OFR2 gives ordered Ga₀.₂₅In₀.₇₅As₀.₅Sb₀.₅ [Pm] a R(589 nm) of 41.94 %, a n at 589 nm of 4.397, an imaginary refractive index (589 nm) of 1.079, a n at 193 nm of 0.861 and an imaginary refractive index (193 nm) of 2.206.
HSE06 predicts that trirutile-type MgBi₂O₆ (+1% biaxial strain in the (001) plane) has a computed Eg^dir of 1.009 eV and an optical transition energy (median) of 6.971 eV. As measured, MgBi2O6 (P42/mnm) has a band gap of 1.8 eV (approximate, n-type conducting).
vdW-DF2 predicts that Sr₂CuZn₂Sb₃ [P6₃/mmc] (at 1 GPa) has a computed Eg of 0.00 eV.
PET-OMat-S (machine-learned potential) gives Nb3V3RhGa [R3] an atomic volume of 15.6 Å^3/atom.
MS-B86bl gives FeCo₃Ni₄ [Immm] (remark: doubtful: it includes the strain energy of another functional's geometry) a formation energy of -0.05 eV atom⁻¹.
OFR2 gives Pb2FeTaO6 [P4/mmm] (-3.6% biaxial strain in the (110) plane, other dimensions held) (remark: not the ground state; doubtful) a R(589 nm) of 20.13 %, a n at 589 nm of 2.610, an imaginary refractive index (589 nm) of 0.198, a n at 193 nm of 2.059 and an imaginary refractive index (193 nm) of 1.900.
r2SCAN+D3(BJ) gives Mo3S4Se2 [P3m1] a computed Eg of 0.84 eV.
MS-B86bl gives NbSnS₄ [P2/m] (on the lattice of NbPtS4) a D(E) averaged from about 0.2 eV below to about 0.2 eV above EF of 0.441 states/eV per atom.
SevenNet-l3i5 (machine-learned potential) gives Cd₆Au [R-3] (on the lattice of Cd6Cu) a G_Hill of 10.74 GPa, a Young's modulus (Voigt–Reuss–Hill average) of 30.57 GPa, an elastic stiffness c11 of 110.2 GPa, an elastic stiffness c12 of 78.91 GPa, an elastic stiffness c13 of 55.33 GPa and an elastic stiffness c33 of 60.98 GPa.
AK13 gives ZrGeO₄ [P4/nbm] (-1% biaxial strain in the (001) plane) a computed Eg of 4.29 eV.
r2SCAN predicts that Ga₂TeSe₂ [P1] (+1.2% biaxial strain in the (001) plane) has a computed Eg of 1.53 eV.
r2SCAN predicts that AgCu₇ [R-3m] has a formation energy of 0.07 eV atom⁻¹.
PET-OMAD-S (machine-learned potential) predicts that Sn3Ge3SeS3Te2 [P1] (P1 order with 50% unlike pairs) has a Debye temperature ΘD from the average sound velocity of 208.1 K.
HSE06+BSE gives HCl [Pnma] (at 6 GPa) a binding energy of the lowest Q = 0 exciton of 0.872 eV and a n_BSE(589 nm) of 1.940.
rSCAN predicts that B2 RhGa has a formation energy of -0.76 eV atom⁻¹. As measured, it has a formation enthalpy of -0.7587 eV/atom (powder, high-temperature direct synthesis calorimetry).
PBE0-1/3+SOC predicts that SiBi₄Se₇ [P-3m1] has a computed Eg^dir of 0.920 eV.